DFT results

When CrNbN2 [R-3m] (at 20 GPa) is calculated with DFT-PBEsol, the magnetic moment per atom is 0.42 Bohr magnetons per atom.
When MgHg5S3Se3 [Pm] (on the lattice of MgCd5S3Se3) is calculated with DFT-PBEsol, the mean NN distance is 2.526 angstrom and the Hg-site bond length averaged over the 4 nearest neighbours is 2.581 angstrom.
We ran rev-vdW-DF2 on WVSeTe3 [P3m1] (on the lattice of WMoSeTe3) and found that its largest local spin magnetic moment μ_spin is 0.805 Bohr magnetons.
When MnCoPt6 [P4mm] (+1.5% uniaxial strain along [100]) is calculated with DFT-PBEsol, the magnetic moment per atom is 0.00 Bohr magnetons per atom.
We ran DFT-PBEsol on LaPdInGa [Cmmm] (on the lattice of LaNiInGa) and found that its density of electronic states g(E) within roughly 0.2 eV on either side of the Fermi level is 0.651 states/eV per atom.
We ran DFT (LDA) on InGaPAs [P-4m2] and found that its m_e* is 0.03 m_0.
When Ni2CuAl3 [P4mm] is calculated with MACE-MPA-0 (machine-learned potential), the arithmetic mean of the Voigt and Reuss shear moduli is 34.98 GPa, the polycrystalline Young's modulus (Hill) is 96.96 GPa, the elastic constant C11 is 146.5 GPa, the elastic constant C12 is 145.8 GPa, the elastic constant C13 is 118.5 GPa and the elastic constant C33 is 226.6 GPa.
We ran DFT-r2SCAN on KScSn2O6 [Pmm2] and found that its D_calc is 5.096 g/cm3, its mean NN distance is 2.076 angstrom, its cell parameter a is 3.419 angstrom, its lattice parameter b is 7.742 angstrom, its lattice constant c is 5.140 angstrom and its Sn-site bond length averaged over the 5 nearest neighbours is 2.014 angstrom.
We ran DFT-PBEsol on WZr4C5 [R-3m] (on the lattice of WTi4C5) and found that its mean NN distance is 2.141 angstrom and its Zr-site bond length averaged over the 6 nearest neighbours is 2.169 angstrom.
We ran DFT-PBEsol on rutile TiO2 [P42/mnm] (+1% biaxial strain in the (001) plane) and found that its cell parameter a is 4.640 angstrom, its lattice constant c is 2.922 angstrom, its D_calc is 4.216 g/cm3, its mean NN distance is 1.942 angstrom, its shortest Ti–neighbor distance in the first coordination shell is 1.942 angstrom and its maximum first-shell bond length around titanium is 2.001 angstrom. Measurements on unstrained TiO2 (rutile, P42/mnm) find a = 4.593 Å and a density of 4.26 g/cm³ (white pigment).
We ran DFT-PBEsol on RbAu4In6 [P-6m2] and found that its atomic volume is 23.0 Å3/atom. In the lab, RbAu4In6 (P-6m2) shows a volume of 23.05 Å³/atom (293 K, diffraction).
We ran DFT-PBE on Tl2AgTiF6 [Fm-3m] (remark: doubtful) and found that its density of electronic states g(E) within roughly 0.2 eV on either side of the Fermi level is 0.665 states/eV per atom.